[AFQMC on cohesion (with the RPA's size correction)] boron phosphate (C222₁): E_coh (AFQMC) = 5.90 eV atom⁻¹, correlation share of E_coh = 33 %
[PBE] KFeAs₂ (P2₁/m): largest atomic magnetic moment = 1.99 μ_B, μ0M = 0.00 T, magnitude of the spin polarization at the Fermi level = 0.0 %, energy change from FM to the most stable non-FM ordering = -65 meV per magnetic atom
[r²SCAN] ZrNi₄Zn (F4̄3m): incompressibility = 188 GPa
[PBEsol+DMFT at 600 K with a fixed double counting, paramagnetic] Co₄Ni₅H (I4/mmm), double counting: fixed, kelvin: 600: DMFT bandgap Eg in the PM phase = 0.0 eV, m*/m_band (DMFT) = 2.4, DMFT Sommerfeld coefficient per mole of formula units = 184.6 mJ/(mol K²), DMFT long-time local moment along one axis in the paramagnetic state, maximum over sites = 1.0 μ_B, largest unscreened (instantaneous) local moment along one axis within DMFT = 1.68 μ_B
[r2SCAN+U] layered LiVO2 (R-3m): mean atomic volume = 8.9 Å³/atom
[r²SCAN] NH₄SnI₅ (R3m), spin-restricted: formation energy from the elements = -0.39 eV atom⁻¹
[r²SCAN] BaAlSi (P6̄m2): formation energy from the elements = -0.47 eV atom⁻¹
[r2SCAN+rVV10] VSBr (Pmmn): largest atomic magnetic moment = 1.78 μ_B, μ0M = 0.35 T
[the learned potential PET-OMATPES, at its own relaxed structure and not DFT's] Ba₂FeB₂N₄ (R3̄m): mean atomic volume of the MLFF-optimized structure = 16.25 Å³/atom, formation energy from a machine learning potential at its own optimized geometries = -0.598 eV atom⁻¹, ΔE_MLIP vs. competing phases (all phases MLIP-relaxed) = 471 meV atom⁻¹
[r²SCAN] Co₃Pt (R3̄m): formation energy from the elements = -0.10 eV atom⁻¹
[PBE] FeAu₃Zn₂ (P3̄m1): largest atomic magnetic moment = 2.99 μ_B, μ0M = 0.00 T, magnitude of the spin polarization at the Fermi level = 0.0 %, energy change from FM to the most stable non-FM ordering = -19 meV per magnetic atom
[r²SCAN] germanium(IV) nitride (P6₃/mmc): formation energy from the elements = 0.14 eV atom⁻¹; vs measured: Ge3N4 (phase not stated): formation enthalpy = -0.0917 eV/atom (298 K)
[r²SCAN] Zr₂Mn₃Fe (C2): net spin moment = 0.00 μ_B/atom
[r2SCAN linear response] KNiFeF6 (P4mm): linear-response magnon bandwidth W = 88 meV, Weiss constant θ from linear-response Jij = -455 K, linear-response magnon speed = 24.5 km s⁻¹
[HSE06] Lu₄Zr₂O₇N₂ (C2/m): calculated Eg^dir = 4.43 eV, D_calc = 8.91 g/cm3
[r2SCAN+rVV10] WCCl (Pmmn): net spin moment = 0.00 μ_B/atom
[PBE] thulium oxyiodide (P4/nmm): mean atomic volume = 26.0 Å³/atom; vs measured: volume = 23.22 Å³/atom (diffraction)
[r2SCAN0] lithium hafnate (C2/c): calculated Eg^dir = 7.30 eV, D_calc = 6.78 g/cm3, E_hull (compound itself excluded from the hull) = -19 meV atom⁻¹; vs measured: Li2HfO3 (Cc): density = 6.54 g/cm³ (directly measured, not X-ray density)
[the RPA on formation and cohesion (on PBEsol's orbitals)] Pd3Pb (Pm-3m): E_coh (RPA) = 3.71 eV atom⁻¹, RPA formation energy = -0.35 eV atom⁻¹; vs measured: formation enthalpy = -118 kJ/mol (give or take 0.032, by direct synthesis calorimetry)
[r2SCAN+rVV10] CaY₂Se₄ (Fd3̄m): net spin moment = 0.00 μ_B/atom
[r2SCAN+U] Cs₂CdVF₆ (Fm3̄m): formation energy from the elements = -2.89 eV atom⁻¹
[PBE] Cs₃Au₂Sn₂ (P4̄2m): D_calc = 4.73 g/cm3, E_hull (compound itself excluded from the hull) = 50 meV atom⁻¹, E_coh = 2.38 eV atom⁻¹
[r²SCAN] Zr₂Fe₃Si (R3̄m): mean atomic volume = 14.6 Å³/atom
[HSE06] SnP2Se6 (R3): calculated band gap = 1.18 eV